Li2S [P63/mmc] by HSE06+D4 → calculated smallest direct gap 4.628 eV
In2GaAlSb4 [I-4] by rVV10 (remark: doubtful: the gap is so narrow that the bands may be crossed or inverted) → calculated smallest direct gap 0.109 eV
CdMgSSe [P3m1], +1.5% (0001) biaxial strain, out-of-plane dimension fixed by GGA-PBEsol → calculated smallest direct gap 1.524 eV
GeS, sheet by WC → calculated smallest direct gap 1.406 eV
Mo2Se3Te [P3m1], +1.5% uniaxial strain along [0001], other dimensions held by HSE06@PBE → calculated smallest direct gap 1.702 eV; vs experimental value: Mo2Se3Te (alloy, P63/mmc): optical gap 1.42 eV (1 layer, photoluminescence peak)
wurtzite CdSe [P63mc], +1.5% uniaxial deformation along [11-20] by GGA-PBE → calculated smallest direct gap 0.691 eV; vs experimental value: unstrained CdSe (α, P63mc): band gap 1.74 eV (298 K)
Sc2InGaO6 [R3], ε_biax = +2% in the (11-20) plane by HSE06+D3(BJ)-ATM → calculated smallest direct gap 5.385 eV
AlInO3 [R3c] by DFT-LDA → calculated smallest direct gap 2.450 eV
SrPbTi2O6 [I4mm], -1.5% uniaxial deformation along [001] by HSE03 → calculated smallest direct gap 3.213 eV
BaMgC2O6 [R-3m], R-3m starting geometry by HSE06@PBE → calculated smallest direct gap 6.258 eV
BaCaRe2H18 [P-3m1], +2.4% uniaxial deformation along [0001] by HSE → calculated smallest direct gap 4.690 eV
GeZrO3 [I4/m], at 0.5 GPa by RPBE → calculated smallest direct gap 2.175 eV
HfZrO4 [P4/mmm] by PBE0@PBE → calculated smallest direct gap 6.007 eV
CsLuS2 [R-3m] by PBE0@PBE → calculated smallest direct gap 4.474 eV
Li2NbBiO6 [R-3], ε_biax = +2.25% in the (0001) plane by HSE06@PBE → calculated smallest direct gap 2.804 eV
LaCuOS [P4/nmm] by GGA-PBEsol → calculated smallest direct gap 1.574 eV; vs experimental value: band gap 3.1 eV (ZrCuSiAs type, direct)
Y2Sc2InGa2N7 [Imm2] by GGA-PBEsol → calculated smallest direct gap 1.109 eV
MgZn3O4 [P3m1], ε_biax = +2.4% in the (0001) plane by GW (G0W0@PBEsol) → calculated smallest direct gap 2.337 eV; vs experimental value: Mg0.25Zn0.75O (alloy, wurtzite, P63mc): band gap 3.8 eV (film, 300 K, optical absorption)
HfSiO4 [Cmmm] by GGA-PBEsol → calculated smallest direct gap 1.783 eV
GeSiC2 [R3m], ε_biax = -0.5% in the (11-20) plane by GGA-PBEsol → calculated smallest direct gap 2.607 eV
Ga5P2As2Sb [Imm2] by r²SCAN → calculated smallest direct gap 0.874 eV
ScSnSe2I [I-4m2] by RPBE+SOC → calculated smallest direct gap 0.710 eV
CdZn2Ga2O6 [R3m], using the CdZn2In2O6 cell parameters by HSE → calculated smallest direct gap 1.772 eV
PbZnSSe [P3m1] by AM05+SOC → calculated smallest direct gap 0.886 eV